Calculated properties

Q: What does HSE06 hybrid DFT give for CsSb2S4 (P-1)?
A: The calculated E_g^dir is 2.31 eV.

Q: What does HSE06 hybrid DFT give for YZnPO (R-3m)?
A: The calculated E_g^dir is 2.12 eV.

When AgGaTe2 (I-42d) is measured, the band gap is 1.32 eV (chalcopyrite, 300 K) and the band gap is 1.35 eV (chalcopyrite).
Q: What does HSE06 hybrid DFT give for AgGaTe2 (I-42d)?
A: The calculated E_g^dir is 1.23 eV and the calculated electronic band gap E_g with SOC included is 1.01 eV.

Q: What does HSE06 hybrid DFT give for MgCN2 (R-3m)?
A: The calculated E_g^dir is 5.90 eV.

In experiments on AgVO3 (orthorhombic), the density is 5200 kg/m³, or 5.2 g/cm³.
Q: What does HSE06 hybrid DFT give for β-AgVO3 (Cm)?
A: The calculated E_g^dir is 3.40 eV, the calculated density is 4.95 g/cm3 and the energy relative to the most stable decomposition products is 28 meV per atom.

Task: estimate the HSE06 hybrid DFT result for EuTb2S4 (I-42d) (remark: 4f levels left out).
Answer: calculated E_g^dir 1.64 eV

Q: What does HSE06 hybrid DFT give for SrGa2Se2S2 (Cccm)?
A: The calculated E_g^dir is 3.31 eV and the calculated electronic band gap E_g with SOC included is 3.21 eV.

Task: estimate the HSE06 hybrid DFT result for Al2CS (I-42d).
Answer: calculated E_g^dir 2.51 eV

Experimentally, NaCl (Fm-3m) has a band gap of 9.0 eV (approximate value).
Q: What does HSE06 hybrid DFT give for halite (NaCl)?
A: The calculated E_g^dir is 6.68 eV.

Task: estimate the HSE06 hybrid DFT result for MgGa2SiN4 (Pmn21).
Answer: calculated E_g^dir 4.54 eV, calculated electronic band gap E_g with SOC included 4.46 eV, calculated density 4.69 g/cm3 and energy relative to the most stable decomposition products 5 meV per atom

Q: What does HSEsol give for Hg3SeS2 (C2)?
A: The calculated E_g^dir is 1.84 eV, the calculated density is 8.43 g/cm3 and the energy relative to the most stable decomposition products is 28 meV per atom.

Q: What does r2SCAN+U give for NiGeTeO6 (P312)?
A: The calculated E_g^dir is 3.26 eV.

Q: What does r2SCAN meta-GGA give for Ca3Sc4O9 (R32)?
A: The calculated E_g^dir is 4.64 eV.

Q: What does HSE06 hybrid DFT give for BaP2 (P21/c)?
A: The calculated E_g^dir is 1.12 eV.

Q: What does HSE06 hybrid DFT give for Ti2Si2O7 (C2/m)?
A: The calculated E_g^dir is 3.20 eV.

Task: estimate the HSE06 hybrid DFT result for Au4GeO4 (P42/n).
Answer: calculated E_g^dir 1.58 eV

Q: What does HSE06 hybrid DFT give for Bi3W2SbO12 (P1)?
A: The calculated E_g^dir is 2.96 eV.

Task: estimate the HSE06 hybrid DFT result for KAsO3 (P-1).
Answer: calculated E_g^dir 5.36 eV

Task: estimate the HSE06 hybrid DFT result for ordered ZnSn0.5Ge0.5P2 (I-4).
Answer: calculated E_g^dir 2.06 eV and calculated electronic band gap E_g with SOC included 1.87 eV

In experiments on Ag1.5Cu1.5PS4 (alloy, Pmn21), the band gap is 2.37 eV (diffuse reflectance).
Q: What does HSE06 hybrid DFT give for Ag3Cu3P2S8 (P1)?
A: The calculated E_g^dir is 2.53 eV.

Q: What does HSE06 hybrid DFT give for Ge3AsP2 (C2/m)?
A: The calculated E_g^dir is 1.24 eV.

Task: estimate the HSE06 hybrid DFT result for Zn3BeTe4 (I-42m).
Answer: calculated E_g^dir 2.73 eV

Task: estimate the HSEsol result for CdInSbTe (Pmm2).
Answer: calculated E_g^dir 0.58 eV, calculated electronic band gap E_g with SOC included 0.42 eV, calculated density 5.79 g/cm3 and energy relative to the most stable decomposition products 61 meV per atom

Task: estimate the HSE06 hybrid DFT result for LiTl4F5 (P-1).
Answer: calculated E_g^dir 3.51 eV